DFT results

NiAs-type NbS (P6$_3$/mmc, #194), biaxially strained by +1.5% in the (10$\bar{1}$0) plane / DFT-r2SCAN (remark: without LO-TO splitting) / ω$_{max}$(Γ) 364 cm-1
rutile HfO$_2$, biaxially strained by -2% in the (001) plane / TM / V/N 12.1 Å³/atom [experiment: unstrained HfO2 (P21/c): volume 11.53 Å³/atom (diffraction)]
Sn$_2$S$_3$Se (C2/m, #12) / HSE06+D3(BJ) / V/N 22.8 Å³/atom
Mg$_3$BN$_3$ (P6$_3$/m, #176) / DFT-PBEsol / bulk modulus B 139 GPa